Formula  Symmetry  Case  Functional  Result  measured
RbPb2Br5  I4/mcm  -  r2SCAN meta-GGA  a-axis lattice constant 8.478 Å; lattice constant c 14.85 Å  a = 8.43, c = 14.5 Å (K3_4)
Y5Si3  P63/mcm  Ca substituting for Y (15-fold site), 5% Ca  r2SCAN meta-GGA  a-axis lattice constant 8.451 Å; lattice constant c 6.438 Å; average distance from the dopant site to its 15 nearest neighbors 3.535 Å; ΔV/V (per-atom volumes) 0.482 %  -
GaAl4N5  I4/m  -  HSE06 hybrid DFT  a-axis lattice constant 6.436 Å; lattice constant c 4.067 Å; mass density 4.883 g/cm^3; average nearest-neighbor distance 2.008 Å; shortest nearest-neighbor distance 2.002 Å  -
Ca2In8Ga  Cmmm  substitutional Ge on the In site (site 3 of 3), 1 in 24  r2SCAN meta-GGA  a-axis lattice constant 6.718 Å; unit-cell edge length b 6.763 Å; lattice constant c 12.39 Å; average distance from the dopant site to its 11 nearest neighbors 3.176 Å; ΔV/V (per-atom volumes) -0.876 %  -
La8Al2Ge  C2/m  -  r2SCAN meta-GGA  a-axis lattice constant 19.18 Å; unit-cell edge length b 5.369 Å; lattice constant c 6.995 Å; mass density 5.979 g/cm^3; average nearest-neighbor distance 3.185 Å; lattice angle β of the conventional cell 107.3 °  -
ScCuIn  P63/mmc  Nb substituting for Sc, 1 in 12  r2SCAN meta-GGA  a-axis lattice constant 4.511 Å; lattice constant c 6.295 Å; average distance from the dopant site to its 14 nearest neighbors 3.018 Å; ΔV/V (per-atom volumes) -1.107 %  -
Co2NiCuAl4  Pmm2  Mn substituting for Co (site 2 of 2), 1 in 8  r2SCAN meta-GGA  a-axis lattice constant 2.844 Å; unit-cell edge length b 4.065 Å; lattice constant c 8.173 Å; average distance from the dopant site to its 8 nearest neighbors 2.450 Å; ΔV/V (per-atom volumes) 0.432 %  -
SrLaSi4  I-4m2  -  r2SCAN meta-GGA  a-axis lattice constant 4.449 Å; lattice constant c 13.59 Å  -
Co3Ni5  Cmmm  substitutional Au on the Ni site (site 3 of 3), 1 in 20  DFT (PBEsol)  a-axis lattice constant 6.943 Å; unit-cell edge length b 7.063 Å; lattice constant c 3.466 Å; average distance from the dopant site to its 12 nearest neighbors 2.536 Å; ΔV/V (per-atom volumes) 2.150 %  -
ZrSiO4  I41/amd  Be substituting for Si, 12.5% Be  r2SCAN meta-GGA  a-axis lattice constant 6.619 Å; lattice constant c 5.982 Å; average distance from the dopant site to its 4 nearest neighbors 1.616 Å; ΔV/V (per-atom volumes) -0.250 %  -
ScZrS  P4/nmm  substitutional Sb on the Sc site, 1 in 8  r2SCAN meta-GGA  a-axis lattice constant 3.645 Å; lattice constant c 9.526 Å; average distance from the dopant site to its 5 nearest neighbors 2.836 Å; ΔV/V (per-atom volumes) 4.231 %  -
caesium graphite  P6/mmm  -  DFT (PBEsol)  a-axis lattice constant 4.952 Å; mass density 3.036 g/cm^3; average nearest-neighbor distance 1.634 Å; shortest nearest-neighbor distance 1.428 Å  -
ZrNbAlC  P-6m2  -  r2SCAN meta-GGA  a-axis lattice constant 3.195 Å; lattice constant c 14.30 Å; mass density 5.862 g/cm^3; average nearest-neighbor distance 2.410 Å; shortest nearest-neighbor distance 2.206 Å  -
Na2CrF4  P21/c  substitutional O on the F site (3-fold site), 1 in 16  HSE06 hybrid DFT  a-axis lattice constant 3.299 Å; unit-cell edge length b 9.583 Å; lattice constant c 5.632 Å; d_avg (doped site to nearest atom) 1.862 Å; ΔV/V (per-atom volumes) -2.506 %  -
stannite Cu2HgSiTe4  I-42m  Pt substituting for Si, 1 in 5  r2SCAN meta-GGA  a-axis lattice constant 6.107 Å; lattice constant c 11.98 Å; average distance from the dopant site to its 4 nearest neighbors 2.594 Å; ΔV/V (per-atom volumes) -0.294 %  -
RbCu2VS4  Ama2  -  HSE06 hybrid DFT  a-axis lattice constant 7.525 Å; unit-cell edge length b 18.60 Å; lattice constant c 5.443 Å  a = 7.382, b = 18.187, c = 5.413 Å (293 K, diffraction, on the paper's own axes)
SrCa8Mg4  C2/m  substitutional Hf on the Ca site (14-fold site), 1 in 16  r2SCAN meta-GGA  a-axis lattice constant 13.61 Å; unit-cell edge length b 11.90 Å; lattice constant c 6.689 Å; average distance from the dopant site to its 14 nearest neighbors 3.725 Å; ΔV/V (per-atom volumes) -3.221 %  -
Pt2Si  P-62m  Ni substituting for Pt (11-fold site), 16.7% Ni  r2SCAN meta-GGA  a-axis lattice constant 6.396 Å; lattice constant c 3.565 Å; average distance from the dopant site to its 11 nearest neighbors 2.719 Å; ΔV/V (per-atom volumes) -2.921 %  -
orthorhombic indium(II) sulfide  Pnnm  -  DFT (PBEsol)  a-axis lattice constant 4.366 Å; unit-cell edge length b 10.70 Å; lattice constant c 3.949 Å  a = 4.443, b = 10.642, c = 3.94 Å (diffraction, on the paper's own axes)
Nb2W2S5Te3  Cm  substitutional P on the S site (site 2 of 5), 1 in 10  r²SCAN+D3(BJ)  a-axis lattice constant 26.26 Å; unit-cell edge length b 3.399 Å; lattice constant c 5.822 Å; average distance from the dopant site to its 3 nearest neighbors 2.384 Å; ΔV/V (per-atom volumes) -0.169 %  -
L12 MnPt3  Pm-3m  substitutional Ir on the Pt site, 1 in 24  r2SCAN meta-GGA  a-axis lattice constant 3.905 Å; average distance from the dopant site to its 12 nearest neighbors 2.745 Å; ΔV/V (per-atom volumes) -0.258 %  -
TlTaF6  R-3  substitutional Pb on the Tl site, 1 in 4  DFT (PBEsol)  a-axis lattice constant 5.876 Å; lattice constant c 16.40 Å; average distance from the dopant site to its 6 nearest neighbors 2.513 Å; ΔV/V (per-atom volumes) -10.49 %  -
YAl  Pm-3m  -  r2SCAN meta-GGA  a-axis lattice constant 3.601 Å; mass density 4.120 g/cm^3; average nearest-neighbor distance 3.119 Å; avg. distance from Y to its 8 NNs 3.119 Å  a = 3.754 Å (CsCl type, 298 K); YAl (Cmcm): density 3.921 g/cm³ (X-ray density)
RbAuI4O12  C2  -  r2SCAN meta-GGA  a-axis lattice constant 13.65 Å; unit-cell edge length b 5.543 Å; lattice constant c 8.402 Å  a = 13.538, b = 5.474, c = 8.394 Å (single crystal, 293 K, single-crystal X-ray diffraction, on the paper's own axes)
beryllium diphosphide  C2/c  substitutional Ir on the P site (site 1 of 5), 1 in 16  HSE06 hybrid DFT  a-axis lattice constant 10.03 Å; unit-cell edge length b 10.02 Å; lattice constant c 7.907 Å; average distance from the dopant site to its 4 nearest neighbors 2.222 Å; ΔV/V (per-atom volumes) 0.358 %  -
chalcopyrite AgAlS2  I-42d  Hf substituting for Ag, 1 in 8  r2SCAN meta-GGA  a-axis lattice constant 5.740 Å; lattice constant c 10.35 Å; average distance from the dopant site to its 4 nearest neighbors 2.535 Å; ΔV/V (per-atom volumes) 0.388 %  -
La5Ir2Sb  Fmmm  -  r2SCAN meta-GGA  a-axis lattice constant 11.57 Å; unit-cell edge length b 11.57 Å; lattice constant c 13.91 Å  -
Mo3Pd13  Amm2  substitutional Pt on the Pd site (site 1 of 7), 1 in 26  r2SCAN meta-GGA  a-axis lattice constant 7.664 Å; unit-cell edge length b 7.911 Å; lattice constant c 7.880 Å; average distance from the dopant site to its 12 nearest neighbors 2.766 Å; ΔV/V (per-atom volumes) 0.096 %  -
α-dimagnesium tricarbide  -  -  r2SCAN meta-GGA  a-axis lattice constant 5.259 Å; unit-cell edge length b 6.392 Å; lattice constant c 3.711 Å  a = 5.279 Å (powder X-ray diffraction, on the paper's own axes)
Ca3Au4  R-3  substitutional Zn on the Au site (site 1 of 3), 1 in 16  r2SCAN meta-GGA  a-axis lattice constant 13.81 Å; lattice constant c 5.897 Å; average distance from the dopant site to its 8 nearest neighbors 2.956 Å; ΔV/V (per-atom volumes) 0.020 %  -
Mg5P8  C2/m  substitutional Ca on the Mg site (site 3 of 3), 1 in 10  r2SCAN meta-GGA  a-axis lattice constant 6.483 Å; unit-cell edge length b 11.22 Å; lattice constant c 7.074 Å; average distance from the dopant site to its 6 nearest neighbors 2.894 Å; ΔV/V (per-atom volumes) 2.738 %  -
NiAs-type magnesium telluride  P63/mmc  -  r2SCAN meta-GGA  a-axis lattice constant 4.207 Å; lattice constant c 6.850 Å  -